DFT results

At the PBE+D3(BJ) level, an atomically thin sheet of BiSbTe3 (R3m, rhombohedral) (2-layer slab) (remark: doubtful) shows an ionisation energy of 4.9 eV. According to HSE06@PBE, the (11-20) surface of GaAl2As2P (P3m1) (4.0 Å film) has an ionisation energy of 6.1 eV. In the lab, GaS (P63/mmc) shows an ionisation energy of 6.5 eV (ultraviolet photoemission in ultrahigh vacuum). At the PBE+D3(BJ) level, an atomically thin sheet of gallium monosulfide (R-3m, rhombohedral) (1-layer slab) shows an ionisation energy of 6.2 eV. According to HSE06, the B3 titanium(IV) carbide(110) surface (t_film = 6.7 Å) has an ionisation energy of 4.1 eV. According to r2SCAN, the (11-20) surface of ScInGaN3 (P3m1) (6.3 Å film) has an ionisation energy of 4.6 eV. At the PBE level, the (11-20) surface of NaCrSe2 (R-3m) (7.6 Å film) shows an ionisation energy of 4.2 eV. At the PW91 level, the (11-20) surface of Sc2O3 (R3m) (6.8 Å film) shows an ionisation energy of 5.1 eV. At the PBE level, the Mg2O8Ti3(100) surface (C2/m, monoclinic) (t_film = 14.6 Å) shows an ionisation energy of 5.8 eV. According to PBE, the (11-20) surface of NaSnP (P63mc) (7.7 Å film) has an ionisation energy of 3.7 eV. According to HSEsol, the AlInO4Zn(11-20) surface (R3m, rhombohedral) (t_film = 4.9 Å) has an ionisation energy of 6.7 eV. At the LDA level, the (11-20) surface of GaAlNP (P3m1) (5.2 Å film) shows an ionisation energy of 5.5 eV. At the PBEsol level, the (100) surface of LaCuOSe (P4/nmm) (4.0 Å film) shows an ionisation energy of 4.0 eV. At the PBE+D3(BJ) level, a sheet of WSTe (P63mc) (2 layers) (remark: doubtful) shows an ionisation energy of 3.1 eV. In the lab, MoS2 (2H monolayer, P63/mmc) shows an ionisation energy of 6.02 eV (monolayer, UPS). According to LDA, an atomically thin sheet of rhombohedral moly disulfide (1-layer slab) has an ionisation energy of 6.2 eV. At the r²SCAN+rVV10 level, the (010) surface of AgGaSeTe (Cm) (4.0 Å film) shows an ionisation energy of 4.4 eV. In experiments on CuI (F-43m), the ionisation energy is 6 eV (photoemission threshold). At the PBE level, the wurtzite copper monoiodide(10-10) surface (t_film = 11.1 Å) shows an ionisation energy of 4.7 eV. According to PBE+D3(BJ), the LiN3Si2(110) surface (Cmc21, orthorhombic) (t_film = 4.6 Å) has an ionisation energy of 5.4 eV. At the PBE0@PBE level, an atomically thin sheet of gallium monoselenide shows an ionisation energy of 6.7 eV. According to optB86b-vdW, the (11-20) surface of CaBe2As2 (P-3m1) (9.5 Å film) has an ionisation energy of 4.1 eV. At the r2SCAN level, the R8 elemental silicon(11-20) surface (slab thickness 11.7 Å, H-passivated) shows an ionisation energy of 4.6 eV. At the PBE level, the ordered Sn0.5Ge0.5(0001) surface (R-3m, rhombohedral) (slab thickness 7.2 Å, H-passivated) shows an ionisation energy of 4.7 eV. According to LDA, a (110) film of InSb (about 14 Å thick, with As for the outermost Sb) has an ionisation energy of 4.8 eV. Experiment gives CdTe (F-43m) an ionisation energy of 5.8 eV. According to PBEsol, the hexagonal cadmium(II) telluride(11-20) surface (t_film = 11.5 Å) has an ionisation energy of 5.4 eV. At the PBEsol level, the hafnium(IV) silicate(010) surface (Cmmm, orthorhombic) (t_film = 16.3 Å) shows an ionisation energy of 7.1 eV. According to HSEsol, the 4H-germanium(0001) surface (slab thickness 6.7 Å, H-passivated) has an ionisation energy of 5.1 eV. According to PBE, the HfO4W(100) surface (P21, monoclinic) (t_film = 9.9 Å) has an ionisation energy of 4.6 eV. According to optB88-vdW, the ditantalum pentoxide(110) surface (Cmmm, orthorhombic) (t_film = 14.9 Å) has an ionisation energy of 6.6 eV. At the PBEsol level, the AgHf2N3(11-20) surface (R-3m, rhombohedral) (t_film = 6.5 Å) shows an ionisation energy of 4.4 eV. At the PBE level, the β-NOTa(001) surface (t_film = 5.1 Å) shows an ionisation energy of 6.9 eV. At the LDA level, a sheet of Sn3ZnO4 (Pmm2) (2 layers) (remark: doubtful) shows an ionisation energy of 4.0 eV. According to r2SCAN, the yttrium orthoniobate(001) surface (P2/c, monoclinic) (t_film = 7.9 Å) has an ionisation energy of 7.5 eV. At the SCAN level, the (001) surface plane of clausthalite (lead monoselenide) (t_film = 18.6 Å) shows an ionisation energy of 4.7 eV.